First-principles data

According to HSE06, hexagonal BiInO$_2$ in P6$_3$/mmc has a V/N of 16.6 Å^3/atom. According to r2SCAN, rosiaite-type SrSb$_2$O$_6$ has a V/N of 14.5 Å^3/atom. Measurements on it find a volume of 14.35 Å³/atom (294 K, diffraction). At the r2SCAN level, orthorhombic La$_2$CuGe$_6$ in Amm2 shows a V/N of 21.5 Å^3/atom. At the r2SCAN+rVV10 level, CdGeSbAs in Cc shows a V/N of 27.9 Å^3/atom. According to r2SCAN, Fe2Al in C2/m has a V/N of 12.5 Å^3/atom. At the r2SCAN level, tetragonal UNiB$_4$ in I4/mmm shows a V/N of 10.0 Å^3/atom. At the r2SCAN level, Sc3Al in P63/mmc shows a V/N of 21.8 Å^3/atom. According to r2SCAN, TaPt3 in Pmmn has a V/N of 15.6 Å^3/atom. When it is measured, the volume is 15.39 Å³/atom (diffraction). According to r2SCAN+rVV10, tetragonal Li$_2$CdSnSe$_4$ in I-42m has a V/N of 25.6 Å^3/atom. Experimentally, Li2CdSnSe4 (Pna21) has a volume of 25.80 Å³/atom (293 K, diffraction). According to r2SCAN+rVV10, SrYBiSe4 in P2/m has a V/N of 30.3 Å^3/atom. According to r2SCAN, triclinic LaNi$_4$Sb$_3$O$_{12}$ in P1 has a V/N of 11.6 Å^3/atom. At the r2SCAN level, Nb2NiGe2 in C2/m shows a V/N of 15.1 Å^3/atom. According to r2SCAN, orthorhombic RbPrB$_{12}$O in Imm2 (no spin) has a V/N of 10.8 Å^3/atom. At the r2SCAN+rVV10 level, sulvanite Cu$_3$NbTe$_4$ shows a V/N of 25.8 Å^3/atom. At the r2SCAN level, tetragonal LaCuSb$_2$ in P4/nmm shows a V/N of 25.1 Å^3/atom. According to HSE06, tetragonal Bi$_2$O$_2$Te in I4/mmm has a V/N of 20.1 Å^3/atom.